Computed values

Calculations on CsSr2AsCl2 [P-6m2] (+2.25% shear strain between [0001] and [1-100]) with MACE-MPA-0 (machine-learned potential) (remark: without LO-TO splitting) yield a maximum zone-center phonon frequency (no LO-TO splitting) of 181 cm-1.
With PET-OMat-S (machine-learned potential), we obtain for RuCo2Si6 [I4/mmm] (remark: without LO-TO splitting) a maximum zone-center phonon frequency (no LO-TO splitting) of 367 cm-1.
With PBE, we obtain for an isolated sheet of tungsten disulphide (remark: without LO-TO splitting) a maximum zone-center phonon frequency (no LO-TO splitting) of 425 cm-1.
Calculations on YAlN2 [P-6m2] with LDA (remark: without LO-TO splitting) yield a maximum zone-center phonon frequency (no LO-TO splitting) of 670 cm-1.
With PBE, we obtain for InGaAsSb [R3m] (+1.2% biaxial strain in the (0001) plane) (remark: without LO-TO splitting) a maximum zone-center phonon frequency (no LO-TO splitting) of 204 cm-1.
Calculations on Yb2SO [P4/mmm] with PBE (remark: without LO-TO splitting) yield a maximum zone-center phonon frequency (no LO-TO splitting) of 321 cm-1.
As measured, Si0.5Ge0.5 (diamond-type random alloy, Fd-3m) has a highest zone-centre phonon of 490 cm⁻¹ (film, 300 K, Raman scattering). With PET-OMAD-S (machine-learned potential), we obtain for zinc-blende SiGe [F-43m] (+2% uniaxial strain along [111], other dimensions held) (remark: without LO-TO splitting) a maximum zone-center phonon frequency (no LO-TO splitting) of 397 cm-1.
With PET-OMAD-S (machine-learned potential), we obtain for Ga7P4As3 [Cm] (remark: without LO-TO splitting) a maximum zone-center phonon frequency (no LO-TO splitting) of 363 cm-1.
With PET-OMat-S (machine-learned potential), we obtain for α-NaOH [Cmcm] (remark: without LO-TO splitting) a maximum zone-center phonon frequency (no LO-TO splitting) of 3723 cm-1.
With LDA, we obtain for antiperovskite Na3OCl (+2% biaxial strain in the (001) plane, other dimensions held) (remark: without LO-TO splitting) a maximum zone-center phonon frequency (no LO-TO splitting) of 448 cm-1.
Calculations on MgZnO2 [R3m] (-2% biaxial strain in the (10-10) plane) with PBE (remark: without LO-TO splitting) yield a maximum zone-center phonon frequency (no LO-TO splitting) of 544 cm-1.
Calculations on Na2CoGaO4 [C2/m] (+2.4% uniaxial strain along [010]) with PET-OMat-S+D3(BJ) (machine-learned potential) (remark: without LO-TO splitting) yield a maximum zone-center phonon frequency (no LO-TO splitting) of 555 cm-1.